DFT results

GGA-PBE run on MnPbS2 (C2/m) finished: magnetic moment per atom = 0.00 μB/atom
GGA-PBE run on CoNiC2O6 (R-3, No. 148), +0.8% biaxial strain in the (10-10) plane finished: magnetic moment per atom = 0.10 μB/atom
r²SCAN run on RuRhAl (Pmmm, No. 47) finished: magnetic moment per atom = 0.00 μB/atom
LDA run on Sr3Fe2O5 (Immm), -0.5% biaxial strain in the (001) plane (remark: doubtful) finished: magnetic moment per atom = 0.50 μB/atom
GGA-PBEsol run on FePd3B4 (Pm, No. 6) finished: magnetic moment per atom = 0.12 μB/atom
GGA-PBEsol run on Co3Cu4Al (P3m1, No. 156) finished: magnetic moment per atom = 0.60 μB/atom
GGA-PBEsol run on VS2, 2D sheet (remark: doubtful) finished: magnetic moment per atom = 0.00 μB/atom
PW91 run on WMn2Al (Fm-3m, No. 225) finished: magnetic moment per atom = 0.22 μB/atom
GGA-PBE run on TiTaO4 (I-4m2, No. 119), +3% uniaxial strain along [100], other dimensions held finished: magnetic moment per atom = 0.13 μB/atom
PBE+D3(BJ) run on VSnSe4 (P-3m1, No. 164), spins alternating (0001) planes finished: magnetic moment per atom = 0.00 μB/atom
LDA run on MnFe (Pm-3m, No. 221), +3% uniaxial strain along [111] finished: magnetic moment per atom = 1.49 μB/atom
r²SCAN run on Ni2SeO6 (P42/mnm, No. 136) finished: magnetic moment per atom = 0.22 μB/atom
GGA-PBEsol run on MnTe (P63/mmc, No. 194), +2% biaxial strain in the (11-20) plane finished: magnetic moment per atom = 0.00 μB/atom
r²SCAN run on Na2ZnMnF7 (Imma, No. 74) finished: magnetic moment per atom = 0.36 μB/atom
GGA-PBEsol run on TiCo3O6 (R3, No. 146) finished: magnetic moment per atom = 0.30 μB/atom
r²SCAN run on Sr2FeBiO6 (P4/mmm, No. 123), on the lattice of Sr2FeNbO6 finished: magnetic moment per atom = 0.46 μB/atom
PBE+U run on Ca2CdCr3O9 (P21/m, No. 11) finished: magnetic moment per atom = 0.40 μB/atom
PBE+U run on MnBi2O4 (P4/ncc, No. 130) finished: magnetic moment per atom = 0.00 μB/atom
GGA-PBE run on Ge2V2Te5 (P-3m1) finished: magnetic moment per atom = 0.46 μB/atom
SCAN run on InFeO3 (P63/mmc, No. 194), +1.8% shear strain between [0001] and [11-20] finished: magnetic moment per atom = 0.96 μB/atom
PBE+U run on In6Cr2PtO8 (R-3m, No. 166) finished: magnetic moment per atom = 0.35 μB/atom
HSE run on NbVO4 (I41md, No. 109) finished: magnetic moment per atom = 0.33 μB/atom
revTPSS run on MnFe2 (P-3m1, No. 164), -1.5% biaxial strain in the (10-10) plane finished: magnetic moment per atom = 1.77 μB/atom
GGA-PBE run on Mn3GaN (P4/mmm, No. 123), +3% biaxial strain in the (001) plane (remark: not the ground state) finished: magnetic moment per atom = 0.00 μB/atom
PW91 run on BaVO3 (Pm-3m) finished: magnetic moment per atom = 0.07 μB/atom
GGA-PBEsol run on NiPd (Pm-3m, No. 221), at 1.5 GPa finished: magnetic moment per atom = 0.45 μB/atom
r2SCANh run on Li2CoCl4 (Cmmm) finished: magnetic moment per atom = 0.43 μB/atom; vs measured: saturation moment per atom = 0.34 μB (powder, in a saturating field, 2.5 K, SQUID magnetisation at 70 kOe)
GGA-PBE run on IrMoO4 (Cmmm) (remark: not the ground state) finished: magnetic moment per atom = 0.17 μB/atom
GGA-PBEsol run on NiMn (P4/mmm, No. 123), +0.75% uniaxial strain along [001] finished: magnetic moment per atom = 0.00 μB/atom
GGA-PBE run on Mn2PBr (R3m, No. 160) (remark: not the ground state) finished: magnetic moment per atom = 2.26 μB/atom
GGA-PBE run on CdCl2-type NiCl2 (R-3m) finished: magnetic moment per atom = 0.67 μB/atom
r²SCAN run on NaPbFe2F9 (C2/c, No. 15) finished: magnetic moment per atom = 0.00 μB/atom